Simulation summary

In7Se10 (R32, rhombohedral) / r2SCAN+rVV10 / bulk modulus divided by modulus of rigidity: 1.63 / longitudinal acoustic velocity: 2.74 km s⁻¹ / transverse sound velocity: 1.59 km s⁻¹ / mean sound velocity vm: 1.77 km s⁻¹ / T_Debye: 170 K / κph,min: 0.35 W/mK
Li7Sn2 (Cmmm, orthorhombic) / r2SCAN meta-GGA / mean atomic volume: 17.7 Å³/atom; vs expt.: volume = 17.84 Å³/atom (diffraction)
La4Pd2N (C2/m, monoclinic) / r2SCAN meta-GGA / normalized volume derivative of the magnetic moment, (V/M)(dM/dV): 2.10 / hydrostatic bulk modulus: 62.3 GPa
Ca2B5 (C2/c) / r2SCAN meta-GGA (remark: metallic, and in good metals electrons carry most of the heat) / bulk modulus divided by modulus of rigidity: 1.61 / longitudinal acoustic velocity: 8.48 km s⁻¹ / transverse sound velocity: 4.94 km s⁻¹ / mean sound velocity vm: 5.48 km s⁻¹ / T_Debye: 691 K / κph,min: 1.8 W/mK
Sc2PdAl (P4/mmm, tetragonal) / r2SCAN meta-GGA / principal component of the electric field gradient at the scandium site: 0.45 ×10²¹ V/m² / ηQ(Sc): 0.00 / absolute value of the nuclear quadrupole coupling constant of scandium: 2.40 MHz / highest NQR transition frequency for Sc: 0.514 MHz / principal component of the electric field gradient at the palladium site: -3.75 ×10²¹ V/m² / ηQ(Pd): 0.00
YAtCl2 (C2/m, monoclinic) / r2SCAN+rVV10 / distance between the nearest yttrium and chlorine atoms: 2.64 angstrom / distance between the nearest yttrium and astatine atoms: 3.11 angstrom
Cs2Pt3US6 (Fmmm) / r2SCAN+rVV10 shifted to the HSE06 gap / calculated absorption threshold measured from the band-gap energy: 0.06 eV / direct-transition absorption onset at α = 10 × 10⁴ cm⁻¹: 3.37 eV / α_dir(589 nm): 0.00 per μm / ideal solar cell efficiency for a 0.5 μm thick absorber with direct absorption only: 15.2 %
TlPbDyCl6 (P-31c, trigonal) / r2SCAN+rVV10 / distance between the nearest dysprosium and chlorine atoms: 2.64 angstrom / distance between the nearest lead and chlorine atoms: 2.88 angstrom / distance between the nearest thallium and chlorine atoms: 3.16 angstrom
GdAlH6 (R-3m, rhombohedral) / r2SCAN meta-GGA / distance between the nearest aluminum and hydrogen atoms: 1.71 angstrom / distance between the nearest gadolinium and hydrogen atoms: 2.32 angstrom
Pd3PtCu6 (P2_1/m, monoclinic) / r2SCAN meta-GGA / Bader volume averaged over Pd sites: 15.5 Å^3 / Bader volume averaged over Pt sites: 17.4 Å^3 / Bader volume averaged over Cu sites: 10.9 Å^3
CuZn8 (I4/mmm, tetragonal) / r2SCAN meta-GGA / real permittivity ε′ at 633 nm: -37 / imaginary dielectric function ε2(633 nm): 12
MnPt2Cu6 (C2/m, monoclinic) / r2SCAN meta-GGA / formation energy: -0.20 eV per atom